We ran r²SCAN on the (010) surface plane of Pt$_3$SSe$_3$Te$_2$ (space group Cm, No. 8) (3.9 Å film) and found that its electron affinity is 4.5 eV.

When LiNaNb$_2$Se$_4$ (space group P$\bar{3}$m1, No. 164) is calculated with HSE, the calculated smallest direct gap is 1.599 eV.

When the (10$\bar{1}$0) surface plane of Ge$_3$Ir$_2$Ti$_3$ (space group P$\bar{6}$2m, No. 189) (12.2 Å film) is calculated with MACE-MPA-0 (machine-learned potential), the surface energy is 2.0 J/m2.

We ran PET-MAD-S 1.6 (machine-learned potential) on the (100) surface plane of B$_2$Ba$_2$MgS$_6$ (space group C2/m, No. 12) (9.9 Å film) and found that its surface energy is 0.5 J/m2.

When an iodine-for-selenium substitution (ISe) (site 1 of 2) in scandium monoselenide (space group P6$_3$/mmc, No. 194) (1 in 16) is calculated with r²SCAN+SOC (remark: doubtful: it includes the strain energy of another functional's geometry), the substitution energy is 2.9 eV.

When the (100) surface plane of ordered Mg$_{0.5}$Hg$_{0.5}$Te (space group Pmn2$_1$, No. 31) (11.5 Å film) is calculated with WC, the calculated smallest direct gap is 1.456 eV.

We ran r²SCAN on Cd$_2$S$_6$SeZn$_5$ (space group R3m, No. 160) and found that its calculated widest gap near the Fermi level is 1.261 eV and its calculated gap between filled and empty levels is 1.261 eV.

We ran r²SCAN on a neutral Mg-on-Cd antisite (next to 4 Te) in Mg2Cd2SeTe3 (space group C2) (32-atom cell, from the pure elements) and found that its formation energy is -1.0 eV.

We ran GAM on a neutral hafnium-on-iridium antisite (HfIr) (site 2 of 4) in HfIr$_9$Sc$_2$ (space group P4/mmm, No. 123) (24-atom cell, from the pure elements) (remark: doubtful: it includes the strain energy of another functional's geometry) and found that its formation energy is -0.3 eV.

When BiRhSe (P213) is measured, a = 6.283 Å. We ran r²SCAN on BiRhSe (space group P2$_1$3, No. 198) and found that its lattice constant a is 6.340 Å.

When Ag$_{10}$AlCd (space group C2/m, No. 12) is calculated with r²SCAN, the density of states within about 0.4 eV of the Fermi level is 0.267 states/eV per atom and the energy of mixing from Ag5Al and Ag5Cd in the C2/m structure is 1.420 meV/atom.

When the (10$\bar{1}$0) surface plane of AuO$_2$Rh (space group P6$_3$/mmc, No. 194) (10.6 Å film) is calculated with HISS+SOC, the ionization energy is 5.3 eV.

We ran r²SCAN on a neutral N interstitial in Hf9Re4O3 (space group P63/mmc) (32-atom cell, from the pure elements) (remark: doubtful: a label or description may not fit the structure that was computed) and found that its formation energy is -3.8 eV.

We ran r²SCAN on SrPdNiZn (space group R3m) and found that its formation energy is -0.4 eV/atom.

We ran Stillinger-Weber (force field) on the (11$\bar{2}$0) surface plane of Cd$_2$HgS$_3$ (space group P3m1, No. 156) (8.3 Å film) and found that its surface energy is 0.8 J/m2.

We ran r²SCAN on Br$_3$Cl$_3$LiRbSn (space group P1, No. 1) and found that its volume is 32 Å³/atom.

When a titanium-for-zirconium substitution (TiZr) in Cu$_4$Mg$_3$Zr (space group R$\bar{3}$m, No. 166) (1 in 4) is calculated with BEEF-vdW (remark: doubtful: it includes the strain energy of another functional's geometry), the substitution energy is 0.3 eV.

We ran r²SCAN on the (100) surface of ScSbTe (space group I4/mmm) (10.3 Å film) and found that its mean distance to the nearest neighbour is 2.938 Å, its distance between the film's outermost nuclei is 8.960 Å and its shortest distance between two atoms is 2.848 Å.

When the (10$\bar{1}$0) surface plane of AlCaCu$_2$ (space group R$\bar{3}$m, No. 166) (12.1 Å film) is calculated with GGA-PBEsol, the surface energy is 1.4 J/m2.

We ran HSE on Cs2NaTlF6 (space group Fm-3m) and found that its calculated widest gap near the Fermi level is 5.668 eV and its calculated gap between filled and empty levels is 5.668 eV.

We ran GGA-PBEsol on a slab model of the (100) surface of AuPdSb$_2$Sn$_6$ (about 12 Å thick (on the ordered crystal's own axes)) and found that its work function is 4.2 eV.

When Ba$_2$O$_2$S$_2$Si (space group P2$_1$/m, No. 11) is calculated with HSE, the calculated widest gap near the Fermi level is 4.409 eV and the calculated gap between filled and empty levels is 4.409 eV.

When the (001) surface plane of CuPSe (space group Pnma, No. 62) (5.4 Å film) is calculated with r²SCAN, the surface energy is 1.0 J/m2.

We ran r²SCAN+rVV10 on Fe substituting for Rh (next to 12 Rh) in TaRh7 (space group Fm-3m) (1 in 28) (remark: doubtful: it includes the strain energy of another functional's geometry) and found that its substitution energy is -0.2 eV.

When S$_3$SbY (space group P2$_1$/m, No. 11) is calculated with HSE, the shortest distance between two atoms is 2.487 Å.

When Fe$_4$PtRh (space group P2/m, No. 10) is calculated with DFT-LDA, the net magnetic moment is 2.1 μB/atom.

We ran HSE on AuCIrY$_2$ (space group P4/mmm, No. 123) and found that its elastic constant C33 is 479.7 GPa, its elastic constant C44 is 41.06 GPa and its Poisson's ratio (Hill average) is 0.283.

We ran r²SCAN on a nitrogen-for-oxygen substitution (NO) in scheelite-type calcium molybdate (space group I4$_1$/a, No. 88) (12.5% N) and found that its net spin moment of the cell is 1 μB.

When the (100) surface plane of CrGa$_3$Ti$_4$ (space group I4/mmm, No. 139) (8.5 Å film) is calculated with HSE (remark: doubtful: it includes the strain energy of another functional's geometry), the surface energy is 2.0 J/m2.

When CoPt$_3$ (space group R$\bar{3}$m, No. 166) is calculated with r²SCAN, the calculated band gap is 0.0 eV.

When the (11$\bar{2}$0) surface plane of Co$_3$Mn (space group P$\bar{6}$m2, No. 187) (6.1 Å film) is calculated with PET-OMat-S (machine-learned potential), the surface energy is 2.6 J/m2.

When Br$_6$Cs$_2$KMo (space group Fm$\bar{3}$m, No. 225) is calculated with r²SCAN, the formation energy is -1.7 eV/atom.